formula, space group, case, method, remark, result, measured
ordered Cd0.5Zn0.5Se, "P-4m2, tetragonal", "neutral Cd-site vacancy, 32-atom supercell, elemental reference states", SevenNet-0+D3(BJ) (machine-learned potential), -, formation energy E_f 2.2 eV, -
Sc5InN6, "Cmmm, orthorhombic", "neutral Sc-site vacancy (site 1 of 3), 24-atom supercell, elemental reference states", GGA-PBEsol, -, formation energy E_f 9.3 eV, -
GeSSe, "P3m1, trigonal", "two-dimensional crystal, 1-layer-thick film", PBE+D3, doubtful, valence band maximum below the vacuum level 5.9 eV, -
Sb8Se5S7, Pm, -, PBE+D3(BJ), -, average distance between Se and its 2 nearest neighbours 2.739 Å, -
SnF2(001) surface, "P41212, tetragonal", thickness t = 10.6 Å, GGA-PBE, -, mean nearest-neighbor separation 2.107 Å; z_max − z_min of the slab's atomic positions 8.336 Å; closest atom–atom distance 2.068 Å, -
PbSn4, "I-4m2, tetragonal", -, GGA-PBEsol, -, lattice parameter a 4.682 Å; unit-cell edge length c 33.08 Å; calculated density 6.248 g/cc; mean nearest-neighbor separation 2.856 Å; closest atom–atom distance 2.844 Å, -
PdBiSb(001) surface, "P-1, triclinic", thickness t = 12.6 Å, AM05, -, DOS near EF (about ±0.2 eV) 0.496 states/eV per atom, -
HfTiGe2Si2(100) surface, "C2, monoclinic", thickness t = 4.4 Å, GGA-PBE, -, mean nearest-neighbor separation 2.522 Å; z_max − z_min of the slab's atomic positions 4.192 Å; closest atom–atom distance 2.451 Å, -
Ca2GaSn(010) surface, "Amm2, orthorhombic", thickness t = 4.5 Å, GGA-PBEsol, -, work function Φ 2.1 eV, -
tetragonal MoO2(100) surface, -, thickness t = 11.7 Å, GGA-PBEsol, doubtful: it includes the strain energy of another functional's geometry, γ_surf 1.4 J m⁻², -
ordered Sc0.25Al0.75N, "P-43m, cubic", -, GGA-PBEsol, -, average volume per atom 11 Å³ per atom, -
ordered BiSb0.25As0.75, "R3m, rhombohedral", -, PET-OMAD-S (machine-learned potential), -, formation energy 0.0 eV atom⁻¹, -
HfZrV2S8, P1, -, PBEsol+U, doubtful: it includes the strain energy of another functional's geometry, HfVS4–ZrVS4 mixing energy (Pc endmembers as reference) 0.076 meV/atom, -
FeCu, "P4/mmm, tetragonal", -, PET-OMat-S (machine-learned potential), -, modulus of rigidity (Hill average) 61.94 GPa; polycrystalline Young's modulus (Hill) 163.3 GPa; Poisson's ratio νH in the Hill approximation 0.318; polycrystalline P-wave velocity 5.262 km/s; polycrystalline transverse sound velocity 2.718 km/s; Debye temperature ΘD from the average sound velocity 397.7 K, -
YF3(10-10) surface, "P-3m1, trigonal", thickness t = 17.0 Å, PBE0@PBE, -, theoretical E_gap 10.2 eV, -
NbWSe4, "P-6m2, hexagonal", "Cl on the Se site (next to 3 Nb), 1 out of 16", vdW-DF2, -, DOS near EF (about ±0.4 eV) 0.318 states/eV per atom, -
ordered NbAs0.25P0.75, "C2, monoclinic", -, GGA-PBEsol, -, average volume per atom 16 Å³ per atom, -
layered LiCoO2, "R-3m, rhombohedral", "Ca on the Li site, 1 out of 7", GGA-PBEsol, -, lattice parameter a 2.862 Å; unit-cell edge length c 14.12 Å; ⟨d⟩ from the doped site to its 6 NNs 2.207 Å; volume change per atom 5.819 %, -
TaVC, "P3m1, trigonal", "neutral Ta-on-vanadium antisite, 27-atom supercell, elemental reference states", r²SCAN, -, formation energy E_f -0.1 eV, -
Ir2PtAl4, C2/m, -, GGA-PBE, -, formation energy -0.6 eV atom⁻¹, -
SrCrO2, "P4/mmm, tetragonal", "Au on the Cr site, 1 out of 8", GGA-PBE, "doubtful: the moment doesn't fit the electron count, so bands are partly filled on this k-mesh", total spin moment per cell 3.742 Bohr magnetons; largest on-site spin moment 3.006 Bohr magnetons, -
WZ GaAs, -, "neutral As-site vacancy, arsenic-rich, 36 atoms/cell", PBE+D3, doubtful: it includes the strain energy of another functional's geometry, formation energy E_f 3.1 eV, -
Si2N2O, -, "slab model of the (010) surface, approximately 8 Å thick, with Sb on the outermost N sites", PBE+D3, -, valence band maximum below the vacuum level 4.0 eV, -
MgMnGe, P4/nmm, -, GGA-PBE, -, DOS near EF (about ±0.2 eV) 0.565 states/eV per atom; electron spin polarization in an energy window around EF -26.99 %; largest on-site spin moment 2.136 Bohr magnetons, "ordered moment = 3.3 μB (powder, for Mn, 2 K, neutron diffraction)"
PdNiAl3, P3m1, "(11-20) surface, 4.1 Å film", DFT-LDA, -, γ_surf 1.7 J m⁻², -
beta1-NiZn(110) surface, -, thickness t = 11.3 Å, SevenNet-0 (machine-learned potential), -, γ_surf 1.4 J m⁻², -
Pb4TeSSe2, I4/mmm, "(100) surface, 15.4 Å film", GGA-PBEsol, -, valence band maximum below the vacuum level 4.3 eV, -
BN, "P-6m2, hexagonal", "two-dimensional crystal, 2L", HSE06@PBE, doubtful, valence band maximum below the vacuum level 6.7 eV, -
YScAlN3, "Pm, monoclinic", "neutral Al-site vacancy (6-fold site), 24-atom supercell", SCAN, -, total spin moment per cell 3 Bohr magnetons; largest on-site spin moment 0.440 Bohr magnetons, -
LiFeSSe, "P3m1, trigonal", -, DFT-LDA, -, theoretical E_gap 0.0 eV, -
3R-MoSSe, "R3m, rhombohedral", "two-dimensional crystal, 1-layer-thick film", PET-OMAD-S+D3(BJ) (machine-learned potential), -, cleaving energy 0.9 J m⁻², -
Al2GaNP2(11-20) surface, "P3m1, trigonal", thickness t = 3.6 Å, MS2, -, valence band maximum below the vacuum level 5.8 eV, -